At the GFN1-xTB (tight binding) level, WMo3S8 (space group P-6m2) (-0.5% equibiaxial strain in (0001)) (remark: doubtful: it relaxed to a cell whose proportions differ from the given one's by over 8%) shows a m_e* of 0.94 m₀. According to LAK, SnAl2HfO6 (space group P4/mmm) has a m_e* of 0.57 m₀. According to AM05, KLaHf2O6 (space group Fm-3m) (fixed KLaTi2O6 cell) has a m_e* of 1.63 m₀. At the DFT-PBE level, MgZnO2 (space group R-3m) ((0001)-plane biaxial strain: +2.25%, cell clamped out of plane) shows a m_e* of 0.25 m₀. At the DFT (LDA) level, LaScO3 (space group C2/m) (at 3 GPa) (remark: doubtful) shows a m_e* of 2.56 m₀. At the DFT (LDA) level, HfSSe (space group P3m1) (remark: doubtful: the gap is so narrow that the bands may be inverted) shows a m_e* of 0.47 m₀. At the DFT-PBE level, a sheet of GaS shows a m_e* of 0.55 m₀. According to PBE+D3, Mg4SeTe3 (space group P-4m2) has a m_e* of 0.17 m₀. At the DFT-r2SCAN level, Ta2O5 (space group Pbam) shows a m_e* of 0.69 m₀. At the PBEsol+D3(BJ) level, CdMg2ZnS3Se (space group Cm) (+2.4% biaxial strain in the (001) plane) shows a m_e* of 0.19 m₀. At the DFT-r2SCAN level, GeTiO4 (space group P312) (-1% equibiaxial strain in (0001)) shows a m_e* of 1.91 m₀. According to DFT-PBE, Sc3AlO6 (space group Cm) has a m_e* of 1.50 m₀. According to PBE+D3(BJ), RbBiS2 (space group R-3m) has a m_e* of 0.24 m₀. According to DFT-PBEsol, Cd4SiS6 (space group Cc) (sheared by +3.6% between the [010] and [100] axes) has a m_e* of 0.18 m₀. According to rev-vdW-DF2, Mg2SnGeO4 (space group Cm) (remark: doubtful: the result may have an error that comes from the set-up or the analysis) has a m_e* of 1.73 m₀. According to DFT-r2SCAN, WMoO6 (space group Amm2) (at p = 6 GPa) (remark: doubtful) has a m_e* of 0.43 m₀. According to DFT-r2SCAN, In2GaAl2P5 (space group R3m) (remark: doubtful) has a m_e* of 0.17 m₀. At the PBE+rVV10L level, MgSnO2 (space group P4mm) (fixed CdSnO2 cell) (remark: doubtful) shows a m_e* of 0.40 m₀. According to DFT-r2SCAN, GaVC2 (space group Cm) (+3% equibiaxial strain in (001)) has a m_e* of 1.23 m₀. According to DFT-r2SCAN, Sc3YGaN5 (space group R3m) has a m_e* of 0.33 m₀. At the DFT (LDA) level, β-Si3N4 (-1.5% uniaxial deformation along [0001], cell otherwise fixed) (remark: doubtful) shows a m_e* of 0.68 m₀. When Si3N4 (amorphous) is measured, the electron mass is 0.5 m_e (film, approximate value). At the r²SCAN+rVV10 level, Bi2FeAlO6 (space group Pmm2) (+2% equibiaxial strain in (001)) (remark: not the ground state; doubtful) shows a m_e* of 2.77 m₀. According to mBJ, ZrSi2O6 (space group C222) has a m_e* of 4.87 m₀. At the revPBE level, cubic SrTiO3 (space group Pm-3m) shows a m_e* of 0.60 m₀. Experimentally, it has an electron mass of 1.5 mₑ (a cyclotron mass, at a low temperature, by quantum oscillations, on electron-doped single crystals). According to rev-vdW-DF2, ScAlP2 (space group P3m1) (fixed GaAlP2 cell) has a m_e* of 0.71 m₀. According to DFT-PBEsol, ScAl3O6 (space group P-3m1) (remark: doubtful) has a m_e* of 1.93 m₀. At the DFT-PBE level, CaMn2O4 (space group C2/c) (remark: doubtful) shows a m_e* of 1.91 m₀. At the DFT-r2SCAN level, ZrNBr (space group Pmmn) (fixed ZrNI cell) shows a m_e* of 0.47 m₀. According to DFT-r2SCAN, GeSnO4 (space group P-6m2) has a m_e* of 0.33 m₀. At the DFT-r2SCAN level, Y2CaSe4 (space group Fd-3m) shows a m_e* of 0.49 m₀. According to DFT-PBE, HfSn3O8 (space group Pmmm) (remark: doubtful: the differences between the cells may be largely numerical noise or rounding) has a m_e* of 0.24 m₀. According to rev-vdW-DF2, MgGeO2 (space group P4mm) has a m_e* of 0.71 m₀.